Simulation summary

Formula; Space group; System; Theory; Remark; Result; experimental value
GaAlSb₂; P4̄m2, No. 115; -; DFT (r2SCAN); -; CBM effective mass 0.13 m_e; -
strontium nitride chloride (Sr₂NCl); R3̄m, No. 166; -; DFT (LDA); -; calculated band gap E_g 1.80 eV; -
ZrVC2; P4/mmm; -; DFT (r2SCAN); -; formation energy -0.60 eV atom⁻¹; -
H₄CoO₂Cl₂; C2/m, No. 12; -; DFT (r2SCAN); -; maximum spin magnetic moment on a single atom 2.664 μB; ordered moment 3.3 μB (for Co)
SnGe₃S₂Se₂; Pm, No. 6; -; WC; doubtful: it includes the strain energy of another functional's geometry; formation energy -0.30 eV atom⁻¹; -
SnSi₄C₅; P3m1, No. 156; +4.5% [112̄0] uniaxial strain; GFN1-xTB (tight binding); -; average volume per atom 12.0 Å³ per atom; -
Sr₃ZrTi₂O₉; Cmmm, No. 65; -; MACE-MPA-0+D3(BJ) (machine-learned potential); -; min. optical phonon freq. at Γ (imag. as negative) -199.3 cm⁻¹; -
fluorite-type germanium dioxide; -; -; WC; -; formation energy -1.07 eV atom⁻¹; GeO2 (amorphous): formation enthalpy -128.4 kcal/mol (298 K)
NbWMo₂S₈; Imm2, No. 44; -; GFN1-xTB (tight binding); "doubtful: it relaxed to a cell whose proportions differ from the given one's by over 8%; without LO-TO splitting"; highest-frequency Γ mode without LO–TO splitting 407 cm⁻¹; -
hafnium silicate (HfSiO₄); I4̄m2, No. 119; -; DFT (PBEsol); doubtful; CBM effective mass 1.66 m_e; -
GeSi₉; I4̄m2, No. 119; -; DFT (PBEsol); -; average volume per atom 20.3 Å³ per atom; -
SnGe₆Si; P3m1, No. 156; -; PET-OMat-S (machine-learned potential); -; formation energy 0.04 eV atom⁻¹; -
cadmium selenide (CdSe); Fm3̄m, No. 225; -; DFT (r2SCAN); -; "Voigt–Reuss–Hill shear modulus 32.82 GPa; VRH-averaged elastic modulus E 85.23 GPa; C11 119.8 GPa; C12 45.68 GPa; C44 30.26 GPa; polycrystalline Poisson's ratio ν (Hill average) 0.298"; CdSe (P63mc): shear modulus 15.29 GPa (polycrystal, 295 K, from pulse-echo speeds of sound), Young's modulus 50 GPa, Poisson's ratio 0.37
RuNi; P4/mmm; +1.5% shear strain between [001] and [100]; r²SCAN+rVV10; -; "DOS within ~0.2 eV of E_F 1.204 states/eV per atom; average electron speed at the Fermi level 4.122 10⁵ m/s; E(ε) − E(0) 1.621 meV per atom; shear stress component 2.909 GPa"; -
GeBiSbTe₄; R3m, No. 160; -; rev-vdW-DF2; doubtful: the gap is so narrow that the bands may be crossed or inverted; calculated minimum direct band gap 0.103 eV; GeBiSbTe4 (trigonal, R-3m): band gap 0.2 eV
Sc7InN8; P2/m; at 6 GPa; DFT (PBE); -; "lattice constant a 5.509 angstrom; unit-cell edge length b 3.186 angstrom; length of lattice vector c 10.54 angstrom; mass density 4.936 g/cc; average nearest-neighbour interatomic distance 2.229 angstrom; shortest bond length from Sc to its first coordination sphere 2.196 angstrom"; -
MnZnTe₂; R3m, No. 160; -; DFT (LDA); not the ground state; "average electron speed at the Fermi level 2.087 10⁵ m/s; spin polarisation near the Fermi level -50.05 %; maximum spin magnetic moment on a single atom 4.031 μB"; -
ZrVTa₂Ti₂C₆; P3m1, No. 156; biaxially strained by -3% in the (0001) plane; PET-OMAD-S (machine-learned potential); -; average volume per atom 10.1 Å³ per atom; -
Mo3Al; Fm-3m; -; DFT (PBE); -; average volume per atom 15.5 Å³ per atom; -
Sr₂TiSnO₆; Amm2, No. 38; -; MACE-MPA-0 (machine-learned potential); -; average volume per atom 13.2 Å³ per atom; -
TaWS₂Te₂; -; free-standing 2D crystal; DFT (LDA); doubtful: it includes the strain energy of another functional's geometry; formation energy -0.55 eV atom⁻¹; -
Cr3Si-type Mo₃Pt; -; -; optB88-vdW; doubtful: it includes the strain energy of another functional's geometry; formation energy -0.08 eV atom⁻¹; -
GeSiC2; P3m1; -; GW (G0W0@PBE); -; calculated band gap E_g 3.05 eV; -
half-Heusler MgAuSn; -; -; DFT (LDA); -; "DOS within ~0.2 eV of E_F 0.332 states/eV per atom; average electron speed at the Fermi level 10.21 10⁵ m/s"; -
In₅PAs₄; I4̄m2, No. 119; biaxially strained by +1.5% in the (001) plane; hybrid DFT (HSE06); doubtful: the step to a band edge, which was taken from another method's bands, may not hold here; calculated band gap E_g 0.00 eV; -
NiAs-type zirconium monotelluride; P6₃/mmc, No. 194; -; DFT (PBE); -; average volume per atom 24.2 Å³ per atom; volume 22.49 Å³/atom (diffraction)
monoclinic aluminum niobate; C2/m, No. 12; -; DFT (PBE); -; average volume per atom 12.1 Å³ per atom; -
CaY₆Li; P6̄m2, No. 187; -; vdW-DF2; -; "DOS within ~0.2 eV of E_F 2.052 states/eV per atom; Voigt–Reuss–Hill shear modulus 12.70 GPa; VRH-averaged elastic modulus E 33.75 GPa; C11 53.45 GPa; C12 27.66 GPa; C13 18.15 GPa"; -
Li4BaSe2I2; P4/mmm; -; DFT (PBEsol); -; "mass density 3.659 g/cc; average nearest-neighbour interatomic distance 2.731 angstrom; lattice constant a 4.793 angstrom; length of lattice vector c 11.40 angstrom; avg. NN distance at the Ba site (6 neighbors) 3.301 angstrom"; -
Sn₂TeSe; P4/mmm, No. 123; -; rev-vdW-DF2; -; B_0 46 GPa; -
Ca₃ZnO₄; Pmm2, No. 25; -; rigid-ion Morse (force field); -; min. optical phonon freq. at Γ (imag. as negative) -177.9 cm⁻¹; -
HfZr; R3̄m, No. 166; -; SevenNet-l3i5 (machine-learned potential); -; min. optical phonon freq. at Γ (imag. as negative) 64.38 cm⁻¹; -